Calculated properties

## LiVF5 [C2/c], spins ferromagnetic
r2SCAN results
max. atomic spin moment m$_{s}$: 0.791 μB

## tetragonal Pb$_{3}$GeS$_{2}$Te$_{2}$ [P4/mmm, tetragonal]
PBE results
cell volume per atom: 29.8 Å^3/atom

## Sb$_{2}$SeTe$_{2}$, atomically thin sheet
PBE results
remark: doubtful
ionisation energy: 5.05 eV

## MgBi2SnO6 [Cm], on the lattice of MnBi2SnO6
r2SCAN results
computed E$_{gap}$: 2.91 eV

## orthorhombic BaTiO$_{3}$ [Amm2, orthorhombic], +1.5% biaxial strain in the (010) plane, other dimensions held
PBEsol results
mean NN distance: 2.074 angstrom
shortest bond length from Ba to its first coordination sphere: 2.779 angstrom
longest Ba bond length in the first coordination shell: 2.979 angstrom

## hexagonal LaScO$_{3}$ [P6$_{3}$/mmc, hexagonal]
MACE-MPA-0 (machine-learned potential) results
cell volume per atom: 15.2 Å^3/atom
experiment: LaScO3 (Pnma): volume = 13.31 Å³/atom (diffraction)

## trigonal Y$_{2}$Al$_{3}$BN$_{6}$ [P3m1, trigonal], on the lattice of Sc2Al3BN6
PBEsol results
computed min. direct gap: 1.733 eV

## orthorhombic Ti$_{2}$WN$_{3}$ [Immm, orthorhombic]
AM05 results
density of states within about 0.2 eV of the Fermi energy: 0.434 states/eV per atom

## VTiSi2 [Cmmm]
PBE results
remark: doubtful
mean Fermi velocity ⟨v$_{F}$⟩: 3.254 10⁵ m/s

## trigonal AsGaN$_{2}$ [P3m1, trigonal]
MACE-MPA-0 (machine-learned potential) results
lowest zone-centre optic mode frequency (negative when imaginary): 61.64 cm-1

## monoclinic ZrGeSi$_{2}$O$_{8}$ [P2/m, monoclinic], -2% biaxial strain in the (100) plane
rigid-ion Morse (force field) results
strain energy: 11.37 meV per atom
average in-plane stress (σ$_{xx}$ + σ$_{yy}$)/2 (tensile > 0): -9.586 GPa

## tetragonal Ba$_{3}$Y$_{2}$S$_{6}$ [I4/mmm, tetragonal]
PBE results
cell volume per atom: 31.1 Å^3/atom

## MoReS4 [Pm]
PBE+D3(BJ) results
a: 5.461 angstrom
lattice constant b: 3.115 angstrom
lattice constant c: 6.273 angstrom
density ρ: 6.672 g/cm^3
mean NN distance: 2.386 angstrom
cell angle beta (conventional cell): 106.8 deg

## tetragonal Al$_{4}$NPAs$_{2}$ [I-4, tetragonal]
PBE results
effective mass of electrons: 0.21 m₀

## orthorhombic SrPbPI [Pmm2, orthorhombic]
PBE+D3(BJ) results
remark: doubtful: the gap is so narrow that the bands may be crossed or inverted
computed E$_{gap}$: 0.12 eV

## monoclinic CoPdNi$_{2}$Si$_{8}$ [Cm, monoclinic], +1.6% biaxial strain in the (010) plane
LDA results
computed E$_{gap}$: 0.00 eV

## 3C-Ag
PW91 results
remark: doubtful
density of states within about 0.2 eV of the Fermi energy: 0.275 states/eV per atom

## rock-salt RbBr, -3% uniaxial strain along [001], other dimensions held
r2SCAN+D3(BJ) results
hole eff. mass (directional harmonic avg.): 1.316 m₀
strain energy: 5.255 meV per atom
uniaxial stress σ (positive in tension): -1.447 GPa

## rhombohedral Rb$_{2}$Sn$_{2}$O$_{3}$ [R-3m, rhombohedral], +1% biaxial strain in the (0001) plane, other dimensions held
PBE results
mean NN distance: 2.392 angstrom
shortest bond length from O to its first coordination sphere: 2.092 angstrom
longest O bond length in the first coordination shell: 2.092 angstrom

## cubic Mn$_{4}$Te$_{3}$Se [Pm-3m, cubic], on the lattice of Ca4Te3Se
LDA results
magnetic moment per atom: 2.49 Bohr magnetons per atom

## rhombohedral In$_{2}$GaAlSe$_{6}$ [R3, rhombohedral], -0.5% uniaxial strain along [11-20]
PBE results
a: 6.753 angstrom
lattice constant c: 18.37 angstrom
density ρ: 5.514 g/cm^3
mean NN distance: 2.607 angstrom
shortest bond length from In to its first coordination sphere: 2.696 angstrom
longest In bond length in the first coordination shell: 2.933 angstrom

## rhombohedral Ta$_{4}$OsFe$_{2}$Ir [R-3m, rhombohedral], -3.6% uniaxial strain along [0001], other dimensions held
PBEsol results
density of states within about 0.2 eV of the Fermi energy: 0.806 states/eV per atom
spin polarization near the Fermi level: 27.42 %
max. atomic spin moment m$_{s}$: 1.620 μB
strain energy: 25.88 meV per atom
uniaxial stress σ (positive in tension): -15.97 GPa

## orthorhombic MnFe$_{2}$Pd$_{4}$Pt$_{5}$ [Pmm2, orthorhombic]
PBEsol results
cell volume per atom: 14.3 Å^3/atom

## trigonal YGe$_{2}$SbTe$_{5}$ [P3m1, trigonal], +1.5% biaxial strain in the (0001) plane, other dimensions held
rev-vdW-DF2 results
mean NN distance: 3.002 angstrom
shortest bond length from Sb to its first coordination sphere: 3.007 angstrom
longest Sb bond length in the first coordination shell: 3.288 angstrom

## monoclinic Ba$_{2}$Ni$_{5}$Ge$_{4}$ [C2/m, monoclinic]
r2SCAN results
a: 12.47 angstrom
lattice constant b: 4.030 angstrom
lattice constant c: 9.538 angstrom
density ρ: 6.774 g/cm^3
mean NN distance: 2.500 angstrom
cell angle beta (conventional cell): 118.6 deg
experiment: a = 12.523, b = 4.056, c = 9.503 Å (on the paper's own axes)

## FeGe2 [P4/mmm]
PBEsol results
density of states within about 0.2 eV of the Fermi energy: 0.547 states/eV per atom
mean Fermi velocity ⟨v$_{F}$⟩: 2.256 10⁵ m/s
max. atomic spin moment m$_{s}$: 0.000 μB
experiment: FeGe2 (I4/mcm): ordered moment = 1 μB (for Fe, 4.2 K, approximate)

## hexagonal TaNbC$_{2}$ [P-6, hexagonal], -1% biaxial strain in the (10-10) plane
PET-OMAD-S (machine-learned potential) results
cell volume per atom: 11.9 Å^3/atom

## hexagonal diamond Si [P63/mmc]
r2SCAN results
C33: 226.3 GPa
C44: 53.36 GPa
Poisson's ratio from the Hill-averaged bulk and shear moduli: 0.218
empirically predicted hardness H$_{V}$: 10.17 GPa
polycrystalline longitudinal sound velocity: 8.985 km/s
S-wave velocity of the polycrystalline material: 5.395 km/s
experiment: Si (Fd-3m): Poisson's ratio = 0.22 (298 K), microindentation hardness = 1150 kgf/mm², longitudinal speed of sound = 8.97 km/s, transverse speed of sound = 5.84 km/s (approximate)

## NaCl-type CaSe
GW (G₀W₀@PBE) results
computed min. direct gap: 4.604 eV
experiment: smallest direct gap = 4.9 eV (NaCl type, single crystal, 2 K, direct gap at X point)

## WSiC2 [P63mc]
rev-vdW-DF2 results
density of states within about 0.4 eV of the Fermi energy: 0.438 states/eV per atom

## rhombohedral RuAl$_{5}$ [R-3c, rhombohedral]
PET-OMat-S (machine-learned potential) results
C44: 36.43 GPa

## tetragonal ScNbO$_{4}$ [P-4m2, tetragonal]
GW (G₀W₀@PBE) results
computed E$_{gap}$: 3.01 eV
experiment: ScNbO4 (monoclinic wolframite-type, P2/c): band gap = 4.8 eV (powder, UV-vis diffuse reflectance)